dwornikite (NiSO4·H2O) was studied in r2SCANh, where its bulk modulus B equals 69 GPa. In the lab, it shows a bulk modulus of 60 GPa (monoclinic kieserite type (alpha), high-pressure crystallography).
B1 cesium fluoride (structure relaxed at the r²SCAN level) was studied in AFQMC, under hydrostatic pressure (remark: in a supercell of 8 atoms, carried to the infinite crystal by the RPA), where its bulk modulus B equals 28 GPa. As measured, it has a bulk modulus of 23.5 GPa (NaCl structure, 298 K, adiabatic).
Within HSE06 hybrid DFT, EuIrGe3 in I4mm, tetragonal is found to have a bulk modulus B of 98 GPa. In the lab, EuIrGe3 (I4mm) shows a bulk modulus of 100 GPa (powder, 295 K, synchrotron XRD to 38 GPa in neon).
rhodochrosite (manganese carbonate) in R-3c, rhombohedral was studied in PBEsol, Reuss's bound at 300 K, on the crystal relaxed again in that, where its bulk modulus B equals 97 GPa. In the lab, it shows a bulk modulus of 114 GPa (rhodochrosite, 300 K).
phenakite (beryllium silicate) was studied in r2SCAN meta-GGA, where its bulk modulus B equals 191 GPa. Experiment gives it a bulk modulus of 201 GPa (phenakite, single crystal, isothermal, single-crystal XRD compression).
face-centered cubic rhodium was studied in OFR2, where its bulk modulus B equals 292 GPa. Experiment gives it a bulk modulus of 264 GPa (fcc, ultrasound).
rock-salt barium selenide in Fm-3m, cubic was studied in PBE0, where its bulk modulus B equals 38 GPa. In experiments on BaSe (Fm-3m), the bulk modulus is 36 GPa (NaCl type, mean cation polyhedral modulus, equals crystal's by symmetry).
α-copper indium diselenide was studied in r2SCANh, where its bulk modulus B equals 62 GPa. In experiments on CuInSe2 (I-42d), the bulk modulus is 62 GPa (chalcopyrite).
Within r2SCAN+rVV10, spinel cobalt(II,III) oxide is found to have a bulk modulus B of 236 GPa. Measurements on it find a bulk modulus of 190.5 GPa (polycrystal, 295 K, resonant ultrasound spectroscopy).
Within vdW-DF3-opt2, Gd3Ga5O12 in Ia-3d is found to have a bulk modulus B of 162 GPa. In the lab, it shows a bulk modulus of 171 GPa (garnet).
perovskite potassium zinc fluoride was studied in HSEsol, where its bulk modulus B equals 86 GPa. In experiments on KZnF3 (Pm-3m), the bulk modulus is 79.97 GPa (perovskite, 295 K, adiabatic, ultrasonic pulse).
Within rev-vdW-DF2, Reuss's bound, as under hydrostatic pressure, CeRhAs in Pnma, orthorhombic is found to have a bulk modulus B of 90 GPa. Measurements on it find a bulk modulus of 70 GPa (250 K, synchrotron powder XRD in a diamond anvil cell to 2.5 GPa).
half-Heusler titanium nickel tin was studied in GGA-PBE, where its bulk modulus B equals 125 GPa. Experimentally, it has a bulk modulus of 124.9 GPa.
Within OFR2, Reuss's bound, as under hydrostatic pressure, gray arsenic in R-3m, rhombohedral is found to have a bulk modulus B of 42 GPa. Experiment gives it a bulk modulus of 59 GPa.
rhombohedral BiFeO3 in R3c was studied in r2SCAN+D4, Reuss's bound, as under hydrostatic pressure, where its bulk modulus B equals 110 GPa. In the lab, BiFeO3 (R3c) shows a bulk modulus of 100 GPa (powder, synchrotron XRD in a diamond anvil cell at room temperature).
Within HSE06+D3, spinel manganese ferrite (remark: D3 may have made this false) is found to have a bulk modulus B of 182 GPa. In experiments on it, the bulk modulus is 185 GPa (spinel).